{"compound": "Hf(CN2)2", "space_group": "C2/c", "method": "r²SCAN+rVV10", "calculated band gap [eV]": 2.69}
{"compound": "K2LiAsF6", "space_group": "Fm-3m", "method": "DFT-r2SCAN", "enthalpy of formation [eV per atom]": -2.71}
{"compound": "Ca4TiGe3N8", "space_group": "P-4", "method": "r²SCAN, Reuss's bound at 300 K", "bulk modulus (Reuss bound) at 300 K calculated with r²SCAN [GPa]": 101.8}
{"compound": "monoclinic LiH2PO4", "space_group": "Cc", "method": "DFT-r2SCAN", "remark": "without LO-TO splitting", "highest Γ-point phonon frequency [cm-1]": 3566}
{"compound": "shandite-type Ni3Pb2Se2", "space_group": "R-3m", "method": "r²SCAN+rVV10, from the optical spectrum", "Drude plasma energy ħω_p [eV]": 2.45}
{"compound": "rhombohedral ZnSnF6", "space_group": "R-3", "method": "DFT-HSE06", "calculated direct band gap [eV]": 6.37}
{"compound": "monoclinic Cr2Se2S", "space_group": "C2/m", "method": "DFT-HSE06", "calculated band gap [eV]": 0.68}
{"compound": "rhombohedral Ag6HgS7", "space_group": "R3", "method": "DFT-r2SCAN", "net magnetic moment μ [μB per atom]": 0.00}
{"compound": "Zn2(NH2)F3", "space_group": "Pnma", "method": "DD-r²SCANH with spin-orbit coupling", "calculated band gap [eV]": 6.24}
{"compound": "triclinic Rb2Sb4O7", "space_group": "P-1", "method": "DFT-r2SCAN", "net magnetic moment μ [μB per atom]": 0.00}
{"compound": "orthorhombic NaAl5Ge", "space_group": "Amm2", "method": "r²SCAN+rVV10", "largest principal value of the plasma frequency tensor [eV]": 6.95, "largest minus smallest principal plasma frequency [eV]": 3.78}
{"compound": "rhombohedral AgNbO3", "space_group": "R3c", "method": "DFT-HSE06", "calculated direct band gap [eV]": 3.48, "observed": "AgNbO3 (Pbcm): band gap = 2.8 eV (polycrystal, UV-vis absorption)"}
{"compound": "AlSb", "space_group": "F-43m", "method": "r²SCAN+rVV10", "cell volume per atom [Å3/atom]": 29.2, "observed": "volume = 28.86 Å³/atom (diffraction)"}
{"compound": "Bi3O2SCl3", "space_group": "P4mm", "system": "gap: HSE06, wavelength: 589, thickness: 500", "method": "r²SCAN+rVV10 with independent particles and HSE06's gap, at long wavelengths", "independent-particle refractive index in the long-wavelength limit": 2.84, "IPA birefringence Δn(0) in the static limit": 0.730}
{"compound": "tetragonal KYbIn5", "space_group": "P4/mmm", "method": "DFT-r2SCAN", "enthalpy of formation [eV per atom]": -0.25}
{"compound": "TlCl", "space_group": "I41/amd", "method": "DD-r²SCANH with spin-orbit coupling", "lowest direct band-to-band transition energy minus band gap in DD-r2SCANH [eV]": 0.10}
{"compound": "cubic SiB4P3", "space_group": "P-43m", "method": "anisotropic Eliashberg theory in PBEsol", "superconducting transition temperature from anisotropic Eliashberg theory [K]": 4.1}
{"compound": "hexagonal Li2O2", "space_group": "P-6m2", "method": "DFT-HSE06", "cell volume per atom [Å3/atom]": 8.2, "observed": "Li2O2 (P63/mmc): volume = 8.37 Å³/atom (diffraction)"}
{"compound": "orthorhombic LiCaGa", "space_group": "Pnma", "method": "DFT-PBEsol", "cell volume per atom [Å3/atom]": 22.0}
{"compound": "cubic Sc6Ir7Al16", "space_group": "Fm-3m", "method": "DFT-r2SCAN", "hyperbolic bandwidth [eV]": 0.00, "CIE 1976 a,b chroma": 6, "CIE 1976 lightness (L*)": 72, "a* (CIE 1976 L*a*b*)": -3, "b*": 5, "lowest plasma energy ħω_p over all polarisations [eV]": 2.06}
{"compound": "rhombohedral Fr2YAcS4", "space_group": "R-3m", "method": "DFT-r2SCAN", "D_calc [g/cm^3]": 5.59, "decomposition energy ΔE_d (compound minus competing phases) [meV per atom]": 36}
{"compound": "hexagonal TcBe3", "space_group": "P6_3/mmc", "method": "DFT-r2SCAN", "cell volume per atom [Å3/atom]": 9.5}
{"compound": "Al5Sb3Te2", "space_group": "P3m1", "method": "r²SCAN+rVV10", "calculated direct band gap [eV]": 0.41}
{"compound": "Li2CaHfS4", "space_group": "C2", "method": "r²SCANh", "cell volume per atom [Å3/atom]": 19.5}